{"compound": "quartz (silicon(IV) oxide)", "space_group": "P3₂21", "system": "+1% biaxial strain in the (0001) plane, other dimensions held", "measured": "unstrained SiO2 (P42/mnm): optical gap = 8.75 eV (single crystal, 290 K, optical absorption threshold)", "method": "LAK", "calculated direct gap E_g,dir [eV]": 6.752}
{"compound": "Pt₂EuS₂Se", "space_group": "P4₁2₁2", "method": "PBE+U", "magnetic moment per atom [Bohr magnetons per atom]": 1.17}
{"compound": "tetragonal magnesium difluoride", "measured": "highest zone-centre phonon = 515 cm⁻¹ (polarized Raman scattering at room temperature)", "method": "PBEsol", "remark": "without LO-TO splitting", "maximum zone-center phonon frequency (no LO-TO splitting) [cm⁻¹]": 507}
{"compound": "Fe₂Mn₂N", "space_group": "Cmmm", "system": "-0.75% uniaxial strain along [001]", "method": "optB88-vdW", "DOS near E_F (about ±0.2 eV) [states/eV per atom]": 1.273, "spin polarisation near the Fermi level [%]": 12.55, "largest local spin magnetic moment μ_spin [Bohr magnetons]": 1.920}
{"compound": "SnSi₅C₆", "space_group": "P31m", "method": "GW (G0W0 from PBE)", "calculated E_gap [eV]": 3.20}
{"compound": "rock-salt indium monoantimonide", "space_group": "Fm3̄m", "measured": "InSb (F-43m): formation enthalpy = -7.44 kcal/mol (298 K)", "method": "PBEsol", "formation energy per atom [eV/atom]": 0.01}
{"compound": "PbBe4SSe4", "space_group": "Imm2", "method": "PET-MAD-S 1.6 (machine-learned potential)", "remark": "without LO-TO splitting", "maximum zone-center phonon frequency (no LO-TO splitting) [cm⁻¹]": 589}
{"compound": "CuPt-ordered InGaSb2", "space_group": "R3m", "method": "PBEsol", "remark": "doubtful", "isotropic shear modulus μ (Hill approximation) [GPa]": 22.89, "Hill-averaged Young's modulus [GPa]": 58.96, "polycrystalline Poisson's ratio ν (Hill average)": 0.288, "hardness (Vickers, empirical estimate) [GPa]": 3.457, "longitudinal sound velocity v_l (polycrystalline) [km/s]": 3.695, "polycrystalline shear wave velocity [km/s]": 2.017}
{"compound": "double perovskite strontium zinc tungstate", "space_group": "P2₁/c", "method": "LDA", "calculated E_gap [eV]": 2.91}
{"compound": "CrMoN2", "space_group": "P63/mmc", "method": "MACE-MPA-0 (machine-learned potential)", "isotropic shear modulus μ (Hill approximation) [GPa]": 192.6, "Hill-averaged Young's modulus [GPa]": 496.9, "elastic constant C11 [GPa]": 587.7, "elastic constant C12 [GPa]": 237.4, "elastic constant C13 [GPa]": 285.5, "elastic constant C33 [GPa]": 810.7}
{"compound": "Ba3SrTa2O9", "space_group": "P-3m1", "system": "-4.5% biaxial strain in the (0001) plane, other dimensions held", "method": "LDA", "calculated direct gap E_g,dir [eV]": 3.296}
{"compound": "TiMo6", "space_group": "Fmmm", "system": "-2.4% biaxial strain in the (010) plane", "method": "EAM (force field)", "ΔE vs. the undeformed cell [meV per atom]": 25.47, "mean in-plane stress (negative in compression) [GPa]": -11.17}
{"compound": "Sn₂Ag₃Li₃", "space_group": "Pmm2", "method": "PBEsol", "DOS near E_F (about ±0.2 eV) [states/eV per atom]": 0.252, "isotropic shear modulus μ (Hill approximation) [GPa]": 29.56, "Hill-averaged Young's modulus [GPa]": 76.52}
{"compound": "Cd₂CaS₃", "space_group": "Cmmm", "method": "PET-MAD-S 1.6 (machine-learned potential)", "formation energy per atom [eV/atom]": -1.02}
{"compound": "Sr2PbHfO6", "space_group": "Fm-3m", "method": "HSE06", "calculated E_gap [eV]": 4.16}
{"compound": "Ge₃STe₂", "space_group": "I4/mmm", "method": "MACE-MPA-0 (machine-learned potential)", "lowest q = 0 optical phonon frequency ν_opt (minus sign if imaginary) [cm⁻¹]": -137.6}
{"compound": "GaAlAs2", "space_group": "Pmn21", "system": "on the lattice of GaAlP2", "method": "MACE-MPA-0+D3(BJ) (machine-learned potential)", "B_0 [GPa]": 122}
{"compound": "MoWTe₄", "system": "atomically thin sheet", "method": "MACE-MPA-0 (machine-learned potential)", "formation energy per atom [eV/atom]": -0.22}
{"compound": "ZnCdMgO₃", "space_group": "Cm", "system": "+1.5% biaxial strain in the (001) plane, other dimensions held", "method": "r2SCAN", "CBM effective mass [mₑ]": 0.22}
{"compound": "SnHfGe₄Si₂O₁₆", "space_group": "Cm", "system": "-1% biaxial strain in the (100) plane", "method": "r2SCAN", "ΔE vs. the undeformed cell [meV per atom]": 3.727, "mean in-plane stress (negative in compression) [GPa]": -5.678}
{"compound": "SrCs₃", "space_group": "Pm3̄m", "system": "on the lattice of Rb3Sr", "method": "PBEsol", "elastic constant C44 [GPa]": 4.18, "polycrystalline Poisson's ratio ν (Hill average)": 0.300}
{"compound": "Hf2ZrCN2", "space_group": "C2/m", "system": "C2/m order", "method": "PBEsol", "D_calc [g/cm^3]": 11.45, "mean NN distance [Å]": 2.249, "lattice parameter along the a axis [Å]": 5.577, "cell length b [Å]": 9.662, "lattice constant c [Å]": 5.578, "β (conventional cell) [degrees]": 109.5}
{"compound": "Nb₂Ti₅N₇", "space_group": "C2/m", "system": "C2/m order with 48% unlike pairs", "method": "PET-OMat-S (machine-learned potential)", "formation energy per atom [eV/atom]": -1.54}
{"compound": "MoTaN₂", "space_group": "P6̄m2", "method": "rev-vdW-DF2", "average volume per atom [Å3/atom]": 10.5}